Computed values

According to HSE, BeCdSeTe (Pmm2, orthorhombic) ((100) biaxial strain, ε<sub>∥</sub> = +1.5%, ε<sub>⊥</sub> = 0) has a calculated band-gap energy of 1.6 eV. According to r²SCAN+D3(BJ), In<sub>3</sub>GaSe<sub>3</sub>S (Cm, monoclinic) has a formation energy of -0.7 eV/atom. At the HSE level, Pt<sub>2</sub>AgAu<sub>5</sub> (I4/mmm, tetragonal) shows a mean density of states in a window of roughly ±0.4 eV centred on E<sub>F</sub> of 0.286 states/eV per atom. According to GGA-PBEsol, Fe<sub>4</sub>Sn<sub>3</sub> (I4/mmm, tetragonal) has a lowest ω<sub>opt</sub>(Γ) (< 0 if imaginary) of 35.08 cm⁻¹. At the DFT-LDA level, HfPt<sub>3</sub>S<sub>3</sub>Se<sub>5</sub> (Pm, monoclinic) shows a calculated minimum vertical band gap of 0.469 eV. At the r²SCAN level, YIn<sub>5</sub>Bi<sub>2</sub>O<sub>14</sub> (C2/m, monoclinic) (remark: doubtful) shows a directional harmonic mean hole mass ⟨1/m<sub>h</sub>*⟩⁻¹ of 1.274 m_e. At the vdW-DF-cx level, RbKSn2Sb2 (P4mm) shows a formation energy of -0.3 eV/atom. According to BLYP, PdAuNiSn<sub>2</sub> (P3m1, trigonal) (remark: doubtful: it includes the strain energy of another functional's geometry) has a formation energy of -0.1 eV/atom. At the r²SCAN level, Ta<sub>3</sub>W<sub>5</sub> (I-4m2, tetragonal) shows a cell volume per atom of 17 Å³ per atom. According to GGA-PBEsol, Li<sub>2</sub>GaF<sub>5</sub> (P4/mmm, tetragonal) has a lowest ω<sub>opt</sub>(Γ) (< 0 if imaginary) of -278.3 cm⁻¹, an average high-frequency dielectric constant of 1.961, a zero-frequency electronic refractive index (directional average) of 1.400 and a birefringence (n<sub>e</sub> − n<sub>o</sub>) of 0.031. At the GGA-PBEsol level, MgAg<sub>5</sub> (F-43m, cubic) shows a bulk modulus B<sub>0</sub> of 94 GPa. According to MS-PBEl, ZrAu<sub>2</sub>Ga (Fm-3m, cubic) (cell parameters taken from ZrCu<sub>2</sub>Ga) (remark: doubtful) has a mean Fermi velocity ⟨v<sub>F</sub>⟩ of 8.187 10⁵ m/s. At the GGA-PBEsol level, Sc4AlGa3 (Cm) shows a calculated band-gap energy of 0.0 eV. At the HSE level, IrGe (P2<sub>1</sub>3, cubic) (remark: without LO-TO splitting) shows a maximum zone-center phonon frequency (no LO-TO splitting) of 228 cm⁻¹. According to r²SCAN, PdCu (P4/mmm) (on the lattice of AuCu) has an average nearest-neighbor distance of 2.709 Å and a ⟨d⟩ from the Pd site to its 12 NNs of 2.742 Å. At the EAM (force field) level, Ti<sub>2</sub>AgNiAl<sub>2</sub> (P-6m2, hexagonal) shows a bulk modulus B<sub>0</sub> of 83 GPa. According to r²SCAN, AgHBrI (Pm, monoclinic) has a calculated band-gap energy of 1.0 eV. At the GGA-PBEsol level, AlGaTe<sub>3</sub> (Cc, monoclinic) shows a bulk modulus B<sub>0</sub> of 27 GPa. At the r²SCAN level, Cs<sub>3</sub>Au<sub>2</sub>I (Immm, orthorhombic) (under uniaxial strain of -3% in the [001] direction) (remark: without LO-TO splitting) shows a maximum zone-center phonon frequency (no LO-TO splitting) of 83 cm⁻¹. According to PET-OMAD-S (machine-learned potential), rock-salt tin selenide has a cell volume per atom of 26 Å³ per atom. When it is measured, the volume is 27.27 Å³/atom (diffraction). According to GGA-PBEsol, MgCuIn (F-43m, cubic) (remark: without LO-TO splitting) has a maximum zone-center phonon frequency (no LO-TO splitting) of 226 cm⁻¹. According to BLYP, ZrSn<sub>3</sub>S<sub>6</sub>Se<sub>2</sub> (R-3m, rhombohedral) has a calculated band-gap energy of 0.5 eV. At the DFT-LDA level, In2TeS4 (I4/m) (remark: doubtful: it includes the strain energy of another functional's geometry) shows a formation energy of -0.4 eV/atom. According to HSE, BeZn<sub>4</sub>S<sub>4</sub>Te (R3m, rhombohedral) (under uniaxial strain of -3.6% in the [11-20] direction, other dimensions fixed) has a calculated minimum vertical band gap of 0.945 eV, a total energy per atom referenced to zero strain of 9.982 meV atom⁻¹ and a uniaxial tensile stress (negative in compression) of -4.493 GPa.